Calculated properties

Crystal, Symmetry, Case, Method, Atomic volume [Å³/atom], experimental value
Au6MgAl, Fm-3m, -, HSE06, 17, -
Ga4CuAg, #123, -, BEEF-vdW, 19, -
InZnTi4O2, #187, -1.2% biaxial strain in the (10-10) plane, r²SCAN+D3(BJ)-ATM+SOC, 13, -
VAgF6, #12, -1% uniaxial strain along [010], PBEsol, 16, -
Ga2Nb3, #127, -, SOGGA, 16, volume 16.77 Å³/atom (diffraction)
HgPb3SeTe3, #38, -, r²SCAN+SOC, 34, -
SnWS4, Cm, -, r²SCAN+rVV10+SOC, 21, -
B4P2AsSb, #25, -, GFN1-xTB (tight binding), 13, -